crystal, symmetry, system, theory, remark, result, expt.
B2 CoFe, Pm-3m, -, GGA-PBEsol, -, spin polarization P close to the Fermi level -59.23 %; isotropic shear modulus μ (Hill approximation) 104.8 GPa; polycrystalline Young's modulus (Hill) 271.5 GPa; elastic stiffness coefficient c11 302.3 GPa; elastic stiffness coefficient c12 180.4 GPa; elastic stiffness coefficient c44 150.6 GPa, -
tetragonal TiNiCuAl, "P4mm, tetragonal", -, GGA-PBE, -, spin polarization P close to the Fermi level 16.80 %; max. atomic spin moment ms 0.337 μB, -
cubic AgCuCoSn, "F-43m, cubic", at 10 GPa, GGA-PBE, doubtful, spin polarization P close to the Fermi level -22.81 %; max. atomic spin moment ms 0.411 μB, -
vanadium ditelluride, -, 2D slab, GGA-PBE, -, spin polarization P close to the Fermi level -20.61 %, -
hexagonal AsVSe4, "P-6m2, hexagonal", -, PBE+D3(BJ), -, spin polarization P close to the Fermi level -26.23 %; max. atomic spin moment ms 0.913 μB, -
cubic manganese monosilicide, "P213, cubic", on the lattice of MnGe, GGA-PBEsol, -, spin polarization P close to the Fermi level -34.87 %; max. atomic spin moment ms 1.120 μB, "unstrained MnSi (P213): ordered moment 0.4 μB (for Mn, roughly, in the limit of 0 K)"
tetragonal EuAl4, "I4/mmm, tetragonal", -, r²SCAN, doubtful, spin polarization P close to the Fermi level 30.46 %, -
cubic manganese disulfide, "Pa-3, cubic", spins ferromagnetic, GGA-PBEsol, -, spin polarization P close to the Fermi level -94.60 %; max. atomic spin moment ms 1.097 μB, "MnS2 (pyrite, Pa-3): ordered moment 5 μB (for Mn)"
orthorhombic Pb2TiRuO6, "Pmm2, orthorhombic", on the lattice of Ba2TiRuO6, GGA-PBE, doubtful, spin polarization P close to the Fermi level 21.48 %; max. atomic spin moment ms 0.471 μB, -
monoclinic NbMo2CrN4, "P2/m, monoclinic", "+2.25% uniaxial strain along [100], other dimensions held", GGA-PBEsol, -, spin polarization P close to the Fermi level -6.38 %; energy relative to the unstrained structure 7.900 meV atom⁻¹; uniaxial normal stress (compression negative) 11.84 GPa, -
tetragonal iron(II) chloride, "P42/mnm, tetragonal", -, GGA-PBE, not the ground state, spin polarization P close to the Fermi level -100 %; max. atomic spin moment ms 3.539 μB, "FeCl2 (hexagonal, R-3m): ordered moment 4.4 μB (for Fe, neutron diffraction)"
tetragonal Ba2Mn3As2O2, "I-4m2, tetragonal", -, GGA-PBEsol, doubtful, spin polarization P close to the Fermi level -40.60 %, -